With PW91, we obtain for YHfZrTi (space group Cm, monoclinic) (remark: doubtful: it includes the strain energy of another functional's geometry) a formation energy of 0.1 eV/atom.
With LDA, we obtain for pseudobrookite-type MgTi$_{2}$O$_{5}$ a formation energy of -3.4 eV/atom. In experiments on it, the formation enthalpy is -2509 kJ/mol (298 K, NIST-JANAF thermochemical tables).
With SevenNet-l3i5 (machine-learned potential), we obtain for Y$_{2}$TaNbO$_{8}$ (space group C222, orthorhombic) a formation energy of -3.1 eV/atom.
With PBEsol, we obtain for MoW$_{2}$Re (space group Ama2, orthorhombic) a formation energy of 0.0 eV/atom.
With r2SCAN, we obtain for Sn2GeSiO8 (space group C2/m) a formation energy of -2.0 eV/atom.
Calculations on Li$_{2}$ScInO$_{4}$ (space group I$\bar{4}$m2, tetragonal) with r2SCAN yield a formation energy of -2.6 eV/atom.
Calculations on K$_{2}$TaNbO$_{6}$ (space group Fm$\bar{3}$m, cubic) with PBEsol yield a formation energy of -2.7 eV/atom.
With rev-vdW-DF2, we obtain for TaMo$_{3}$S$_{6}$Se$_{2}$ (space group Pm, monoclinic) a formation energy of -1.0 eV/atom.
With PBE, we obtain for Sn$_{2}$Si$_{3}$Ge$_{3}$C$_{2}$ (space group P3m1, trigonal) a formation energy of 0.5 eV/atom.
Calculations on Mg$_{3}$ZnTeSe$_{3}$ (space group Imma, orthorhombic) with PET-OMAD-S (machine-learned potential) yield a formation energy of -0.9 eV/atom.
Calculations on In$_{3}$Al$_{2}$PAs$_{4}$ (space group R3m, rhombohedral) with SCAN (remark: doubtful: it includes the strain energy of another functional's geometry) yield a formation energy of -0.4 eV/atom.
Calculations on Ga4AlPAs4 (space group I-4m2) with PBE+D3 yield a formation energy of -0.4 eV/atom.